## GeSiC2 in P-4m2, -0.75% biaxial strain in the (001) plane
LDA results
calculated smallest direct gap: 1.845 eV

## Sr2SnPbO6 in P4mm
LDA results
remark: doubtful: the gap is so narrow that the bands may be crossed or inverted
calculated smallest direct gap: 0.550 eV

## Zn₃MgTe₄ in I-42m
HSE06@PBE results
calculated smallest direct gap: 2.326 eV
experimental value: Zn3MgTe4 (alloy, F-43m): band gap 2.4 eV (UV-vis-NIR transmittance)

## TlI, sheet, +3% biaxial strain in its plane
PBE0@PBE results
calculated smallest direct gap: 4.344 eV

## As4S3Te3 in C2/m, on the lattice of Sb4S3Te3
PBE+D3(BJ) results
remark: doubtful: the gap is so narrow that the bands may be crossed or inverted
calculated smallest direct gap: 0.117 eV

## Cd2SeTe in R3m
PBE results
calculated smallest direct gap: 0.257 eV

## Pb₂STe in R-3m, (11-20) plane strained biaxially by +0.5%
PBEsol results
calculated smallest direct gap: 0.433 eV

## B₆AsSb₅ in P3m1
LDA results
calculated smallest direct gap: 0.848 eV

## sodium bismuth sulfide in R-3m
GW (G0W0 from PBE) results
calculated smallest direct gap: 2.287 eV
experimental value: NaBiS2 (alloy, Fm-3m): band gap 1.4 eV (nanostructure, optical absorption)

## GeSb₂SeTe₃, sheet, biaxially strained in plane by +1.2%
r2SCAN results
calculated smallest direct gap: 0.553 eV

## tungsten disulfide in P6₃/mmc, ε_biax = +3% in the (0001) plane, all other strains zero
LDA results
calculated smallest direct gap: 1.486 eV
experimental value: unstrained WS2 (P63/mmc): smallest direct gap 2.0 eV (300 K, A exciton transition energy, exciton binding not added)

## zinc telluride, (001) plane strained biaxially by -0.5%
GW (G0W0 from PBE) results
calculated smallest direct gap: 1.965 eV
experimental value: unstrained ZnTe (F-43m): band gap 2.26 eV (298 K)